Calculated properties

CaH2O2 (P-3m1), -1.5% biaxial strain in the (0001) plane / PBE+D3(BJ) / cell length a: 3.534 Å / c-axis length: 4.792 Å / mass per unit volume: 2.373 g cm⁻³ / average nearest-neighbor distance: 1.249 Å / minimum distance from O to its nearest neighbors: 0.973 Å / maximum first-shell bond length around oxygen: 0.973 Å [experimental value: unstrained CaH2O2 (P-3m1): a = 3.582, c = 4.904 Å; unstrained CaH2O2 (hexagonal, P-3m1): density = 2240 kg/m³ (298 K)]
zirconium titanate (I-4m2), biaxially strained by -0.8% in the (001) plane / PBE / out-of-plane strain normal to (001): 1.090 %
SnSi5C6 (P3m1) / r2SCAN / stiffness matrix element C13: 57.10 GPa / stiffness matrix element C33: 523.7 GPa / stiffness matrix element C44: 142.4 GPa
Zr2NbN3 (Immm), -1.2% biaxial strain in the (001) plane / PBE / maximum first-shell bond length around niobium: 2.278 Å / out-of-plane strain normal to (001): 1.022 %
Be-Ni-Cd-Al compound Be2NiCdAl2 (Pm), at 12 gigapascals / PET-OMAD-S (machine-learned potential) / volume: 13 Å3/atom
MgP2H8 (P-3m1) / PET-OMat-S (machine-learned potential) (remark: doubtful: it includes the strain energy of another functional's geometry) / formation enthalpy: 0.4 eV atom⁻¹
Ni-Ag-Cu compound Ni2Ag3Cu11 (P3m1) / PET-OMat-S (machine-learned potential) / B_0: 134 GPa
HgSnCO (R3m), +3.6% shear strain between [1-100] and [0001] / MACE-MPA-0 (machine-learned potential) (remark: without LO-TO splitting) / highest Γ-point phonon frequency: 558 cm⁻¹
In2GeSiO7 (Cm), biaxially strained by -1% in the (001) plane / PBEsol / cell length a: 6.454 Å / unit cell dimension b: 8.715 Å / c-axis length: 4.911 Å / mass per unit volume: 5.417 g cm⁻³ / average nearest-neighbor distance: 1.772 Å / minimum distance from In to its nearest neighbors: 2.076 Å
AsTe (P63/mmc), started as NiAs type / PBEsol / formation enthalpy: 0.2 eV atom⁻¹
CdF2, sheet, +3.2% uniaxial strain along a shortest lattice vector / HSEsol / computed bandgap energy: 5.8 eV
Sr3Fe2O5 (Immm), +0.5% biaxial strain in the (001) plane / PBEsol / cell length a: 3.565 Å / unit cell dimension b: 3.804 Å / c-axis length: 19.96 Å / mass per unit volume: 5.576 g cm⁻³ / average nearest-neighbor distance: 2.087 Å / minimum distance from Fe to its nearest neighbors: 1.885 Å [experimental value: Sr3Fe2O5 (Immm): a = 3.517, b = 3.954, c = 20.917 Å (synchrotron powder X-ray diffraction, on the paper's own axes)]